formula; space group; case; method; remark; result; experiment
Cr3Pd7; C2/m; spins alternating (010) planes; DFT (r2SCAN); -; volume per atom 14.8 Å^3/atom; -
SnTe2; Pa-3; +3% biaxial strain in the (111) plane; AM05; doubtful; D(E) averaged from about 0.4 eV below to about 0.4 eV above EF 0.519 states/eV per atom; -
TiZnO3; Pnma; cell parameters taken from CdTiO3; DFT (PBEsol); -; "energy at which optical absorption first reaches 10 per micrometre 2.490 eV; reflectivity R(λ = 589 nm) 27.08 %; refractive index at a wavelength of 589 nm 3.170; extinction coefficient κ (λ = 589 nm) 0.001; refractive index at a wavelength of 193 nm 1.816; extinction coefficient κ (λ = 193 nm) 1.286"; -
SnCd4SiO8; P2/m; 3 GPa; optB88-vdW; -; volume per atom 12.1 Å^3/atom; -
Mn3FeNi4; P4/mmm; -; rVV10; -; theoretical band-gap energy 0.00 eV; -
AuIF6; R-3; -; DFT (r2SCAN); doubtful; electron effective mass 0.56 m₀; -
LiBaCoH6; F-43m; -; hybrid DFT (HSE06); -; formation energy per atom -0.42 eV/atom; -
Hg5S3SeTe; R3m; -; DFT (PBEsol); -; volume per atom 22.2 Å^3/atom; -
C8H18As2O4; C2/m; -; HISS; -; theoretical direct gap Eg,dir 6.131 eV; -
BiSc5Se4; Immm; -; DFT (r2SCAN); -; Debye temperature from elastic constants 324.8 K; -
Cr2N; I41/amd; -; DFT (LDA); -; volume per atom 9.0 Å^3/atom; Cr2N (P-31m): volume 9.97 Å³/atom (diffraction)
Pb2AgLaMg; I-4m2; -; DFT (LDA); -; volume per atom 25.4 Å^3/atom; -
CoNi5Ge3; Amm2; -; DFT (r2SCAN); doubtful; volume per atom 11.6 Å^3/atom; -
Sc3SnN2; P63/mmc; at 6 GPa; DFT (r2SCAN); -; volume per atom 14.5 Å^3/atom; -
AgAlFBr3; P1; -; DFT (PBEsol); -; theoretical direct gap Eg,dir 3.200 eV; -
Sn2Au3Ni3; Pm; under biaxial strain of +1.6% in the (001) plane; DFT (r2SCAN); doubtful: two programs disagree under PBEsol; distance from Sn to its farthest first-shell neighbor 3.163 angstrom; -